Computed values

Within a fit to the RPA's screening (on r²SCAN's bands), monoclinic InVO4 in #12 is found to have a screening wave vector of 1.37 Å⁻¹. trigonal La2Pd12Si7 in #147 was studied in r²SCAN, where its formation enthalpy equals -0.81 eV/atom. Within r²SCAN+rVV10, orthorhombic Au2RuO5 in #74 is found to have a formation enthalpy of -0.51 eV/atom. As measured, Ba2OTe (P4/nmm) has a volume of 31.49 Å³/atom (200 K, diffraction). Within r²SCAN+rVV10, tetragonal Ba2OTe in #129 is found to have an average volume per atom of 31.7 Å3/atom. Within r²SCAN, hexagonal VCu2Au in #194 is found to have a formation enthalpy of 0.12 eV/atom. orthorhombic WMn2B2C in #65 was studied in r²SCAN, where its formation enthalpy equals -0.28 eV/atom. Within r²SCAN+rVV10, monoclinic Au2O3Se3S in #14 is found to have a net spin moment of 0.00 Bohr magnetons per atom. tetragonal CoTiN in #129 (double counting: fixed, bands: r2scan, kelvin: 600) was studied in r²SCAN+DMFT at 600 K with a fixed double counting, where its percentage of magnetic-ion-derived states at the poorer edge of the DMFT gap Eg, reported as 0 if Eg is zero or set by a wide band equals 0.00 %. monoclinic CuAl2O4 in #12 was studied in r²SCAN+U+rVV10, where its bulk modulus K equals 99 GPa. Within r²SCAN+U, FeF3 in Pmma is found to have a calculated Eg (direct) of 0.62 eV. PaMn2GaSn in I4mm was studied in r²SCAN, where its largest local moment equals 3.73 μB, its magnetisation μ0M equals 0.11 T, its modulus of the electron spin polarization P(EF) equals 39 % and its ferromagnetic stabilization energy relative to the lowest competing magnetic order equals -17 meV per magnetic atom. The (100) surface of CaZn3Fe8O16 in C2 was studied in r²SCAN+U (remark: may be polar), where its E_surf equals 1.19 J/m^2. Within r²SCAN, monoclinic HfTi2O6 in #12 is found to have a calculated Eg (direct) of 3.64 eV. Li4Ga3AlGe4 in P-4m2 was studied in GGA-PBEsol, where its formation enthalpy equals -0.29 eV/atom. Within r²SCAN, Cr2Mn3H5 in I4/mmm is found to have an average volume per atom of 7.1 Å3/atom. orthorhombic K5HfO3N in #61 was studied in r²SCAN, where its average volume per atom equals 21.2 Å3/atom.